LaScGa<sub>2</sub> [P4/mmm, #123], Sr<sub>La</sub>, 1 in 8 / r²SCAN / density of states within about 0.4 eV of the Fermi level: 0.587 states/eV per atom
Ca<sub>2</sub>CuGa<sub>3</sub>Al<sub>4</sub> [P-4m2, #115] / r²SCAN / lattice constant a: 4.177 Å / lattice constant c: 11.01 Å
TiIr4Al5 [P4/mmm], (110) surface, 6.2 Å film / PBEsol / density of states within about 0.2 eV of the Fermi level: 0.670 states/eV per atom
Mg<sub>2</sub>FeCo<sub>3</sub> [R-3m, #166], Ga<sub>Co</sub>, 1 in 12 / PBEsol / substitution energy: -0.78 eV
Ta4Nb4Mo [I4/mmm], (110) surface, 13.8 Å film / rev-vdW-DF2 (remark: doubtful: it includes the strain energy of another functional's geometry) / surface energy: 2.50 J/m2
PtZnAg7 [Imm2] / r2SCAN+D3(BJ)+SOC (remark: doubtful: it includes the strain energy of another functional's geometry) / energy of formation: -0.03 eV/atom
In<sub>2</sub>GaAl<sub>2</sub>Sb<sub>5</sub> [I-4m2, #119], (100) slab, 8.9 Å film / r²SCAN / electron affinity: 3.99 eV
cubic double perovskite Ba<sub>2</sub>ScTaO<sub>6</sub> / HSE06 / calculated band gap: 4.67 eV; vs expt.: band gap 4.66 eV (powder, diffuse reflectance)
La<sub>4</sub>Cu<sub>2</sub>O [I4/mmm, #139], (100) slab, 12.3 Å film / vdW-DF2 / work function: 2.99 eV
TiAu<sub>4</sub>Zn<sub>3</sub> [P4/mmm, #123], Va<sub>Ti</sub><sup>0</sup>, 32-atom cell / HSEsol / density of states within about 0.4 eV of the Fermi level: 0.383 states/eV per atom
Rb3KAg2P2 [Pm], neutral K-on-Rb antisite (site 1 of 3), 32-atom cell, from the pure elements / HSE06 (remark: doubtful: it includes the strain energy of another functional's geometry) / defect formation energy: -0.08 eV
Ti<sub>8</sub>Al<sub>2</sub>C<sub>3</sub>N<sub>3</sub> [P3m1, #156] / LDA (remark: doubtful: it includes the strain energy of another functional's geometry) / energy of formation: -1.45 eV/atom
Cu<sub>3</sub>AlS<sub>4</sub> [I-42m, #121], Al<sub>Cu</sub><sup>0</sup> (site 1 of 2), 40-atom cell, from the pure elements / PET-OMat-S (machine-learned potential) / defect formation energy: -2.36 eV
LaIrSn<sub>3</sub> [I4mm, #107] / PET-OMAD-S (machine-learned potential) / lowest optical phonon at the zone centre (negative if imaginary): 48.80 cm⁻¹
RhCuSe4 [P2/m] / TASK / density of states within about 0.4 eV of the Fermi level: 0.201 states/eV per atom
Mg<sub>4</sub>La<sub>2</sub>AuAg [Amm2, #38] / r²SCAN / density of states within about 0.4 eV of the Fermi level: 0.594 states/eV per atom
Ba<sub>6</sub>PtAu<sub>2</sub>P [R3, #146], Va<sub>Au</sub><sup>0</sup> (site 2 of 2), 40-atom cell / r2SCAN+D3(BJ)-ATM / density of states within about 0.4 eV of the Fermi level: 0.741 states/eV per atom
Ce<sub>4</sub>CuPt<sub>3</sub>In<sub>2</sub> [Amm2, #38] / PET-OMat-S (machine-learned potential) / bulk modulus: 85 GPa
LuH<sub>2</sub>Br, Va<sub>Br</sub><sup>0</sup> in a sheet, 32-atom cell, from the pure elements / MACE-MPA-0 (machine-learned potential) / defect formation energy: 3.30 eV
YScCu [P4/nmm, #129], (100) slab, 11.1 Å film / GAM (remark: doubtful: it includes the strain energy of another functional's geometry) / surface energy: 1.42 J/m2
Hf<sub>2</sub>S<sub>2</sub>SeTe [P1, #1], Li<sub>i</sub><sup>0</sup>, 24-atom cell, from the pure elements / r2SCAN+D3(BJ) / defect formation energy: -1.58 eV
VPd<sub>9</sub>Sn<sub>2</sub> [P4/mmm, #123], In<sub>Sn</sub>, 1 in 4 / LDA (remark: doubtful: it includes the strain energy of another functional's geometry) / substitution energy: -0.02 eV
Pd<sub>2</sub>Au<sub>2</sub>Cu [C2/m, #12], (110) slab, 3.5 Å film / HSE06 / calculated band gap: 0.00 eV
Co2Ag2Cu, (001) film, about 11 Å thick (on the ordered crystal's own axes), with Ni for the outermost Ag / HSE06 / density of states within about 0.2 eV of the Fermi level: 0.285 states/eV per atom / spin polarisation near the Fermi level: -14.73 % / largest spin moment on one atom: 2.046 μB